DFT results

As measured, unstrained KO3Ta (Pm-3m) has a volume of 12.69 Å³/atom (298 K, diffraction). Calculations on KO3Ta (space group Pm-3m) (+1% uniaxial strain along [110]) with r2SCAN meta-GGA yield an atomic volume of 12.8 Å3/atom.
With r2SCAN meta-GGA, we obtain for Mg4LaY (space group F-43m) an atomic volume of 27.2 Å3/atom.
With AM05, we obtain for Mo2BP (space group P63/mmc) an atomic volume of 12.6 Å3/atom.
Calculations on AgAuTa10 (space group C2/m) with DFT (PBEsol) yield an atomic volume of 17.4 Å3/atom.
Calculations on SiSn (space group Iba2) with r2SCAN meta-GGA yield an atomic volume of 24.7 Å3/atom.
With DFT-LDA, we obtain for AlGaP2 (space group P3m1) (+2% uniaxial strain along [11-20]) an atomic volume of 20.3 Å3/atom.
With DFT (PBEsol), we obtain for Hf2N6NbV3 (space group P-6m2) an atomic volume of 9.7 Å3/atom.
Calculations on AuCuGe2La (space group F222) with r2SCAN meta-GGA yield an atomic volume of 19.5 Å3/atom.
Calculations on SiAs (space group R-3m) with r2SCAN+D3(BJ) yield an atomic volume of 22.6 Å3/atom.
Calculations on Cu2GdO2ScTe2 (space group P4mm) with MACE-MPA-0 (machine-learned potential) yield an atomic volume of 18.3 Å3/atom.
Calculations on AlNSiZr (space group P63mc) with DFT (PBEsol) yield an atomic volume of 13.4 Å3/atom.
Experimentally, BiO4P (P21/m) has a volume of 13.44 Å³/atom (diffraction). With DFT (PBEsol), we obtain for BiO4P (space group Cmcm) an atomic volume of 13.3 Å3/atom.
Calculations on InO2Rb (space group R-3m) (+1.5% uniaxial strain along [0001]) with DFT (PBEsol) yield an atomic volume of 15.4 Å3/atom.
Calculations on CuPt-ordered GaInP2 (space group R3m) (+1% biaxial strain in the (10-10) plane) with PET-OMat-S+D3(BJ) (machine-learned potential) yield an atomic volume of 23.1 Å3/atom.
With DFT (PBEsol), we obtain for SnSi7 (space group Pmm2) an atomic volume of 21.5 Å3/atom.
With SevenNet-l3i5 (machine-learned potential), we obtain for Li7Ni (space group Fm-3m) an atomic volume of 16.3 Å3/atom.
Calculations on PbS4Zn3 (space group P-43m) with DFT (PBEsol) yield an atomic volume of 22.6 Å3/atom.
Calculations on BaCdLi2Sb2 (space group C2/m) with r2SCAN meta-GGA yield an atomic volume of 26.2 Å3/atom.
With BEEF-vdW, we obtain for PdAgO2 (space group Pmmm) an atomic volume of 14.5 Å3/atom.
With GFN1-xTB (tight binding), we obtain for C2HfN2Ti3 (space group Cmmm) an atomic volume of 10.0 Å3/atom.
With DFT (PBEsol), we obtain for CdCu2SSe3Si (space group Cm) (+0.8% uniaxial strain along [100]) an atomic volume of 21.1 Å3/atom.
With DFT-LDA, we obtain for C2InMo4Zn (space group P-6m2) an atomic volume of 13.3 Å3/atom.
With DFT (PBEsol), we obtain for C4Ti3Zr (space group Pmmm) an atomic volume of 10.7 Å3/atom.
With DFT-LDA, we obtain for BiPSc2 (space group P63/mmc) (+1% biaxial strain in the (11-20) plane) (remark: doubtful: it relaxed to a cell whose proportions differ from the given one's by over 8%) an atomic volume of 21.3 Å3/atom.
With r2SCAN+SOC, we obtain for Al6MoTi4W (space group C2/m) an atomic volume of 15.6 Å3/atom.
Calculations on MgCu4In (space group F-43m) with r2SCAN+SOC yield an atomic volume of 14.2 Å3/atom.
Calculations on HgZn4STe4 (space group R3m) (-0.5% uniaxial strain along [1-100]) with r2SCAN meta-GGA yield an atomic volume of 27.9 Å3/atom.
Calculations on MgN2Zr (space group R-3m) with BLYP yield an atomic volume of 11.9 Å3/atom.
With DFT-LDA, we obtain for C4NbV3 (space group Pm-3m) an atomic volume of 9.2 Å3/atom.
With r2SCAN+rVV10, we obtain for BiInTi6 (space group Pm-3) an atomic volume of 18.1 Å3/atom.
With PET-MAD-S 1.6 (machine-learned potential), we obtain for N4Ta3Zr (space group P-6m2) an atomic volume of 11.1 Å3/atom.
Calculations on Al3NiW2 (space group R-3m) (-3% uniaxial strain along [0001]) with OFR2 yield an atomic volume of 13.3 Å3/atom.